BaW16O42(P2O7)2 (C2/m): calculated and measured properties

Volume. Experiment gives 13.48 Å³/atom (diffraction). Calculations give 13.66 Å³/atom with r2SCAN+U.